rock-salt EuS; r²SCAN+D3 (remark: the same as without the splitting, since it is a metal in r²SCAN+D3); highest phonon at Γ with LO-TO splitting: 205 cm⁻¹; vs expt.: zone-centre LO phonon = 278 cm⁻¹ (cubic, 2 K, IR measurement)
rock-salt YbSe in Fm-3m; vdW-DF3-opt2; lattice constant a: 5.781 Å; vs expt.: a = 5.66 Å (diffraction)
Ga4SnSe7 in Pc; r²SCAN0; energy of formation: -0.74 eV/atom
rutile RuO2; DFT-LDA; volume: 10.0 Å³/atom; vs expt.: volume = 10.45 Å³/atom (diffraction)
calcite-type FeBO3; r2SCAN meta-GGA; volume: 8.9 Å³/atom; vs expt.: volume = 8.95 Å³/atom (diffraction)
CrF3 in R-3c; r²SCAN-L; volume: 11.8 Å³/atom
ZnAs2 in P21/c, on the r2SCAN structure; HSE06 hybrid DFT; computed least direct gap: 0.92 eV; vs expt.: band gap = 1.05 eV (monoclinic, exciton optical spectroscopy)
goslarite (ZnSO4·7H2O); revPBE; elastic constant C33: 19.5 GPa; elastic constant C44: 8.0 GPa; elastic constant C66: 14.0 GPa